Computed values

PBE run on PbSi3C2Ge2 (Cmm2) finished: volume = 17 Å³/atom
PBEsol run on Hf5SiN8 (R-3m), under 5 GPa finished: volume = 12 Å³/atom
PET-OMAD-S (machine-learned potential) run on barium lead niobium oxide Ba3PbNb2O9 (P6_3/mmc), (0001) biaxial strain, ε = +0.5% finished: volume = 17 Å³/atom
r2SCAN run on scheelite-type AgReO4, (100) biaxial strain, ε = +3.6% finished: volume = 14 Å³/atom [observed: unstrained AgReO4 (I41/a): volume = 14.18 Å³/atom (297 K, diffraction)]
PBE run on Fe7Co (P2/m), +1.6% biaxial strain in the (100) plane finished: volume = 12 Å³/atom
PBE run on palladium gallium bismuth sulfide Pd3GaBiS2 (R-3m), (10-10) biaxial strain, ε = -1.5% finished: volume = 19 Å³/atom
GFN1-xTB (tight binding) run on ordered GaP0.25As0.75 (Pmm2) finished: volume = 24 Å³/atom
PBE run on ordered InAs0.5Sb0.5 (Pmn2_1) finished: volume = 33 Å³/atom
LDA run on BaFCl (P4/nmm) finished: volume = 22 Å³/atom [observed: volume = 23.25 Å³/atom (diffraction)]
MACE-MPA-0 (machine-learned potential) run on Ga6P5As (P3m1) finished: volume = 21 Å³/atom
PET-OMat-S (machine-learned potential) run on Hf4CN (I-4m2), (001) biaxial strain, ε = -1.5% finished: volume = 16 Å³/atom
SevenNet-l3i5 (machine-learned potential) run on titanium molybdenum nitride TiMoN2 (P6_3/mmc), under 12 GPa finished: volume = 10 Å³/atom